With r2SCAN+rVV10, we obtain for Na₂HgSiTe₄ (#121) a mean atomic volume of 29 Å³ per atom.
With r2SCAN, we obtain for Pd5TlP (P4/mmm) a mean atomic volume of 16 Å³ per atom.
Calculations on Mn₃CrSe₆ (manganese chromium selenide) (#148) with r2SCAN yield a mean atomic volume of 21 Å³ per atom.
With PBEsol, we obtain for Ba₃Sn₅ intermetallic (#63) a mean atomic volume of 34 Å³ per atom. As measured, it has a volume of 34.51 Å³/atom (diffraction).
With r2SCAN, we obtain for Li2Pt5Si3 (Cmc21) a mean atomic volume of 15 Å³ per atom.
With HSE06, we obtain for In₇RuV₈O₃₂ (indium ruthenium vanadium oxide) (#12) a mean atomic volume of 13 Å³ per atom.
Calculations on Mg₄RhAg₃ intermetallic (#229) with r2SCAN yield a mean atomic volume of 17 Å³ per atom.
With r2SCAN, we obtain for MgV₃O₉ (magnesium vanadium oxide) (#15) a mean atomic volume of 16 Å³ per atom.
Calculations on Sr-åkermanite (Sr₂MgSi₂O₇) (#113) with r2SCAN yield a mean atomic volume of 14 Å³ per atom. When Sr2MgSi2O7 (P-421m) is measured, the volume is 13.81 Å³/atom (293 K, diffraction).
Calculations on ordered Ba₀.₂Sr₀.₈O (#12) with r2SCAN+rVV10 yield a mean atomic volume of 18 Å³ per atom.
Calculations on BaSrZr2O6 (P4/mmm) with HSE06 yield a mean atomic volume of 14 Å³ per atom.
Calculations on Ba2Sr2As2O (I4/mmm) with r2SCAN yield a mean atomic volume of 30 Å³ per atom.
Calculations on NaAgO (sodium silver oxide) (#139) with HSE06 yield a mean atomic volume of 17 Å³ per atom. When NaAgO (I4/mmm) is measured, the volume is 17.43 Å³/atom (diffraction).
Calculations on Er₄Zr₃O₁₂ (erbium zirconium oxide) (#2) with r2SCAN yield a mean atomic volume of 13 Å³ per atom.
Calculations on LaMn₂Si₂ (lanthanum manganese silicide) (#139) with r2SCAN yield a mean atomic volume of 19 Å³ per atom. When it is measured, the volume is 18.03 Å³/atom (diffraction).
With r2SCAN, we obtain for BaCu₂SnS₄ (barium copper tin sulfide) (#152) a mean atomic volume of 23 Å³ per atom.
With r2SCAN, we obtain for Zr₆Co₂N (zirconium cobalt nitride) (#14) a mean atomic volume of 18 Å³ per atom.
Calculations on V₃Si (vanadium silicide) (#86) with r2SCAN yield a mean atomic volume of 13 Å³ per atom. Experimentally, V3Si (Pm-3n) has a volume of 13.24 Å³/atom (diffraction).
With r2SCAN, we obtain for HfZr3N2 (Amm2) a mean atomic volume of 16 Å³ per atom.
Calculations on La2InSi2 (Pbam) with r2SCAN+rVV10 yield a mean atomic volume of 25 Å³ per atom.
Calculations on Ir₃Sn₄ intermetallic (#62) with r2SCAN yield a mean atomic volume of 20 Å³ per atom.
Calculations on CaGa₂P₂ (calcium gallium phosphide) (#194) with r2SCAN yield a mean atomic volume of 21 Å³ per atom.
Calculations on TlY₄In₃(AsO₄)₈ (#121) with B3LYP yield a mean atomic volume of 13 Å³ per atom.
With r2SCAN, we obtain for Sr₂₃SnNb₄O₃₂ (strontium tin niobium oxide) (#8) a mean atomic volume of 17 Å³ per atom.
With HSEsol, we obtain for Mg8Sn8Sb15Te (C2) a mean atomic volume of 34 Å³ per atom.
Calculations on Co₃SnB (cobalt tin boride) (#221) with r2SCAN yield a mean atomic volume of 11 Å³ per atom.
With HSE06+D3, we obtain for Bi₃AsTe₃ (#11) a mean atomic volume of 31 Å³ per atom.
Calculations on PrNi₂Si₂ (praseodymium nickel silicide) (#139) with r2SCAN yield a mean atomic volume of 16 Å³ per atom. Experiment gives it a volume of 15.72 Å³/atom (diffraction).
With r2SCAN, we obtain for Al₃BC₃ (#194) a mean atomic volume of 11 Å³ per atom.
With r2SCAN, we obtain for Ca₇Co₆O₁₉ (calcium cobalt oxide) (#1) a mean atomic volume of 11 Å³ per atom.
Calculations on Hf2Ta2Rh (I4/mmm) with r2SCAN yield a mean atomic volume of 18 Å³ per atom.
Calculations on La₃GaO (lanthanum gallium oxide) (#221) with r2SCAN+rVV10 yield a mean atomic volume of 25 Å³ per atom.